Calculated properties

Experiment gives unstrained SrZn2Sb2 (P-3m1) a volume of 27.06 Å³/atom (diffraction). Calculations on SrZn₂Sb₂ (P3̄m1, no. 164) (+3% uniaxial strain along [11-20]) with RPBE yield an average volume per atom of 29.9 Å³/atom.
Experimentally, Ta2O5 (Pmmm) has a volume of 12.73 Å³/atom (diffraction). Calculations on Ta₂O₅ (Pmm2, no. 25) with SevenNet-0 (machine-learned potential) (remark: doubtful) yield an average volume per atom of 12.8 Å³/atom.
Calculations on SnWO₅ (Pmc2₁, no. 26) (+1% biaxial strain in the (100) plane) with DFT-PBE yield an average volume per atom of 16.9 Å³/atom.
In the lab, SnS (Fm-3m) shows a volume of 24.39 Å³/atom (diffraction). With DFT (r2SCAN), we obtain for rock salt SnS (Fm3̄m, no. 225) an average volume per atom of 24.5 Å³/atom.
In the lab, CoPt (P4/mmm) shows a volume of 13.34 Å³/atom (diffraction). With CHGNet 0.3.0 (machine-learned potential), we obtain for L10 CoPt (P4/mmm, no. 123) an average volume per atom of 13.4 Å³/atom.
As measured, MgAg3 (Pm-3m) has a volume of 17.34 Å³/atom (diffraction). With CHGNet 0.3.0 (machine-learned potential), we obtain for L12 MgAg₃ (Pm3̄m, no. 221) an average volume per atom of 18.1 Å³/atom.
Calculations on Hf2N2ClBr (Pmm2) with PET-OMat-S+D3(BJ) (machine-learned potential) yield an average volume per atom of 20.0 Å³/atom.
With PET-OMat-S (machine-learned potential), we obtain for Ti₃Mo₃Si₅ (Cm, no. 8) (at 3 GPa) (remark: doubtful: the cells may differ in a second way, such as a distortion that only some of them made, so their differences needn't come from the stated change) an average volume per atom of 15.5 Å³/atom.
Calculations on NbReS₂Se₂ (P3m1, no. 156) with PBE+D3(BJ) yield an average volume per atom of 19.0 Å³/atom.
Measurements on unstrained ZnS (4-layer polytype, P63mc) find a volume of 19.81 Å³/atom (diffraction). With Stillinger-Weber (force field), we obtain for 4H-ZnS (+3.6% biaxial strain in the (0001) plane) an average volume per atom of 20.4 Å³/atom.
Calculations on GaInP2 (P3m1) with DFT-PBEsol yield an average volume per atom of 22.7 Å³/atom.
Measurements on unstrained AgGaSe2 (I-42d) find a volume of 24.26 Å³/atom (diffraction). Calculations on chalcopyrite AgGaSe₂ (-3.6% biaxial strain in the (001) plane) with CHGNet 0.3.0 (machine-learned potential) yield an average volume per atom of 25.6 Å³/atom.